Within r²SCAN+U, PbMn<sub>2</sub>O<sub>6</sub> in P-31m is found to have a shear modulus of 90 GPa and an elastic modulus (E) of 233 GPa.
Within r²SCAN+U, CuAsO<sub>4</sub> in C2/c is found to have a shear modulus of 23 GPa and an elastic modulus (E) of 56 GPa.
Cs<sub>2</sub>In<sub>4</sub>O<sub>7</sub> in P-31m was studied in r²SCAN+rVV10, where its shear modulus equals 43 GPa and its elastic modulus (E) equals 115 GPa.
Within r²SCAN+U, MnAs2O6 in P-31m is found to have a shear modulus of 76 GPa and an elastic modulus (E) of 196 GPa.
Within r²SCAN+U, CeVO4F in Pnma is found to have a shear modulus of 35 GPa and an elastic modulus (E) of 93 GPa.
Within GGA-PBEsol, CsCl-type cobalt aluminide is found to have a shear modulus of 128 GPa and an elastic modulus (E) of 315 GPa. Experimentally, CoAl (Pm-3m) has a Young's modulus of 294 GPa (B2).
Within r²SCAN, K<sub>3</sub>Tl<sub>3</sub>Bi<sub>2</sub> in Cmcm is found to have a shear modulus of 6 GPa and an elastic modulus (E) of 15 GPa.
Within r²SCAN, CaBeO2 in I-42d is found to have a shear modulus of 56 GPa and an elastic modulus (E) of 149 GPa.
copper barium tin selenide in Ama2 was studied in r²SCAN, where its shear modulus equals 22 GPa and its elastic modulus (E) equals 55 GPa.
Ag<sub>2</sub>InGaS<sub>4</sub> in I-4 was studied in r²SCAN, where its shear modulus equals 17 GPa and its elastic modulus (E) equals 48 GPa.
Within r²SCAN+rVV10, MgSc4S7 in Cm is found to have a shear modulus of 46 GPa and an elastic modulus (E) of 117 GPa.
Ge2S3 in C2/m was studied in r²SCAN+rVV10, where its shear modulus equals 7 GPa and its elastic modulus (E) equals 18 GPa. Measurements on Ge2S3 (amorphous) find a shear modulus of 10.46 GPa (glass, listed for glass transition range).
Ti<sub>2</sub>AlGe<sub>3</sub> in Amm2 was studied in r²SCAN, where its shear modulus equals 88 GPa and its elastic modulus (E) equals 213 GPa.
Th<sub>2</sub>Au<sub>3</sub>Al<sub>4</sub>Si<sub>2</sub> in Cmmm was studied in r²SCAN, where its shear modulus equals 67 GPa and its elastic modulus (E) equals 171 GPa.
AlSiTe in P-3m1 was studied in r²SCAN, where its shear modulus equals 17 GPa and its elastic modulus (E) equals 41 GPa.
Li<sub>2</sub>MgGeS<sub>4</sub> in I-4 was studied in r²SCAN, where its shear modulus equals 19 GPa and its elastic modulus (E) equals 49 GPa.
CdGa<sub>2</sub>GeAs<sub>4</sub> in I-42m was studied in r²SCAN+rVV10, where its shear modulus equals 39 GPa and its elastic modulus (E) equals 98 GPa.
Within r²SCAN, MnFeB in C2/m is found to have a shear modulus of 135 GPa and an elastic modulus (E) of 325 GPa.
Within r²SCAN, DyCdGa in P-62m is found to have a shear modulus of 55 GPa and an elastic modulus (E) of 134 GPa.
rhombohedral graphite (carbon) in R-3m was studied in r²SCAN+rVV10, where its shear modulus equals 121 GPa and its elastic modulus (E) equals 292 GPa. When C (Fd-3m) is measured, the shear modulus is 535.7 GPa (295 K, Voigt-Reuss-Hill average of measured elastic constants). When C (diamond, Fd-3m) is measured, the Young's modulus is 1000 GPa (298 K).
Within r²SCAN, CuInCr4S8 in F-43m is found to have a shear modulus of 41 GPa and an elastic modulus (E) of 107 GPa.
Within r²SCAN, HfTi<sub>2</sub>N<sub>2</sub> in R-3m is found to have a shear modulus of 141 GPa and an elastic modulus (E) of 349 GPa.
Within r²SCAN+rVV10, Li<sub>2</sub>GeTe<sub>3</sub> in Cmc2<sub>1</sub> is found to have a shear modulus of 9 GPa and an elastic modulus (E) of 24 GPa.
BaIn<sub>5</sub> in P6/mmm was studied in r²SCAN, where its shear modulus equals 14 GPa and its elastic modulus (E) equals 37 GPa.